DFT results

ordered Mo0.5W0.5S2 in P-3m1 by PBE+D3(BJ) -> density 6.513 g/cm³, mean distance to the nearest neighbour 2.404 Å, lattice constant a 3.151 Å, lattice constant c 24.20 Å, mean distance from the W site to its 6 nearest neighbours 2.407 Å
RuCoSn2 in P21, -1% biaxial strain in the (010) plane by GGA-PBE -> lattice constant a 5.070 Å, lattice constant b 5.195 Å, lattice constant c 5.093 Å, density 9.841 g/cm³, mean distance to the nearest neighbour 2.626 Å, shortest distance from Ru to its first shell of neighbours 2.636 Å
CdTiBi2 in R-3m by PET-OMat-S (machine-learned potential) -> elastic constant C11 50.51 GPa, elastic constant C12 41.79 GPa, elastic constant C13 41.15 GPa, elastic constant C33 64.51 GPa, elastic constant C44 13.75 GPa
Ga2Ir in P4/mmm by GGA-PBEsol (remark: without LO-TO splitting) -> top optical phonon 249 cm⁻¹
InAl2P3 in P3m1, 6 GPa by GGA-PBE -> static permittivity 10.9
SnSi11 in C222, 12 GPa by GFN1-xTB (tight binding) -> volume 15.8 Å³ per atom
SnPI in Cm, +3.38% [010]/[001] shear strain by DFT-LDA -> hole mass (harmonic mean over directions) 0.615 m_e
Ti4GaC2Bi in P-6m2, +1.5% axial strain in the [0001] direction by PET-OMat-S (machine-learned potential) -> volume 15.2 Å³ per atom
Ni3Zn3Pb2 in Pmm2 by GGA-PBE -> density 9.476 g/cm³, mean distance to the nearest neighbour 2.572 Å, lattice constant a 4.152 Å, lattice constant b 5.374 Å, lattice constant c 6.179 Å, mean distance from the Pb site to its 12 nearest neighbours 3.136 Å
Na6S2HCl in C2 by GGA-PBEsol -> density 1.557 g/cm³, mean distance to the nearest neighbour 2.470 Å, lattice constant a 7.669 Å, lattice constant b 6.636 Å, lattice constant c 10.15 Å, β of the conventional cell 99.91 °
InGaNAs in R3m by GGA-PBE -> lowest optical phonon at the zone centre (negative if imaginary) 71.83 cm⁻¹
SrPbTi2O6 in P4/mmm, P4/mmm configuration, 67% heteroatomic pairs by GGA-PBEsol (remark: doubtful: the cell's symmetry or starting geometry may have kept it from a lower structure) -> density 6.750 g/cm³, mean distance to the nearest neighbour 2.116 Å
ordered In0.75Ga0.25Sb in Cm, (001)-plane biaxial strain: -1.5%, cell clamped out of plane by MACE-MPA-0 (machine-learned potential) -> energy relative to the unstrained cell 4.883 meV/atom, mean in-plane stress, positive in tension -1.567 GPa
CuInO2 in P4mm by GGA-PBE (remark: doubtful: it includes the strain energy of another functional's geometry) -> energy of formation -0.69 eV per atom
Sr3MgO4 in P4/mmm by r²SCAN -> energy of formation -2.79 eV per atom
spinel CuCr4FeS8 by GGA-PBE -> net moment 0.50 μB per atom [measured: Fe0.5Cu0.5Cr2S4 (alloy, cation-ordered spinel, F-43m): saturation moment per atom 0.247 μB (298 K, room temperature, not low-temperature saturation, vibrating sample magnetometer)]
In7PAs5Sb in R3m by DFT-LDA -> calculated band gap 0.00 eV
KZn2BO3Cl2 in R32, (0001) in-plane biaxial strain of +0.8% by HSE06@PBE -> calculated band gap 5.72 eV [measured: unstrained KZn2BO3Cl2 (R32): optical gap 6.42 eV (UV absorption edge)]
rutile HfO2, -3% axial strain in the [100] direction by GGA-PBEsol -> calculated smallest direct gap 3.938 eV [measured: unstrained HfO2 (monoclinic, P21/c): smallest direct gap 5.61 eV (powder, 300 K, diffuse reflectance)]
MgCdSSe in R3m by GGA-PBEsol -> mean electron mass 0.16 electron masses
wurtzite InP in P63mc by HSE -> calculated smallest direct gap 1.105 eV [measured: InP (P63mc): band gap 1.42 eV (nanostructure, 300 K, photoluminescence)]
Sr2HfTiO6 in Amm2 by GGA-PBEsol -> energy of formation -3.37 eV per atom
ZrTi4Nb3N8 in R3m by PET-OMAD-S (machine-learned potential) -> bulk modulus 267 GPa
RuAl2N3 in Pmmn by MACE-MPA-0 (machine-learned potential) -> energy of formation -0.55 eV per atom